First-principles data

- NaSiB₃ (R3̄m): r2SCAN meta-GGA E_form -0.15 eV/atom
- FeCl₃ (C2/c): r2SCAN+rVV10 volume per atom 24.8 Å^3/atom [observed: FeCl3 (R-3): volume 23.12 Å³/atom (diffraction)]